{"formula": "SnGeSb2Te5", "sg": "P1", "case": "56% unlike-species pairs, P1 ordering", "xc": "r²SCAN", "remark": "doubtful: it includes the strain energy of another functional's geometry", "ΔE_f [eV per atom]": -0.09}
{"formula": "C15 Al2Sc", "xc": "GGA-PBEsol", "V/N [Å³/atom]": 17.8}
{"formula": "WMg", "sg": "Cmmm", "case": "-1.5% (001) biaxial strain", "xc": "SCAN", "average DOS within approximately ±0.2 eV of the Fermi level [states/eV per atom]": 0.519, "Fermi velocity averaged over the Fermi surface [10⁵ m/s]": 5.597, "E_strain [meV atom⁻¹]": 10.39, "average in-plane normal stress (+ tensile, − compressive) [GPa]": -6.917}
{"formula": "ordered Ti0.5Hf0.5O2", "sg": "Cmmm", "xc": "GGA-PBEsol", "ΔE_f [eV per atom]": -3.36, "measured": "Ti0.5Hf0.5O2 (orthorhombic alpha-PbO2 type, disordered, Pbcn): formation enthalpy -3.513 eV/atom (powder, 298 K, oxide-melt solution calorimetry with tabulated oxide enthalpies)"}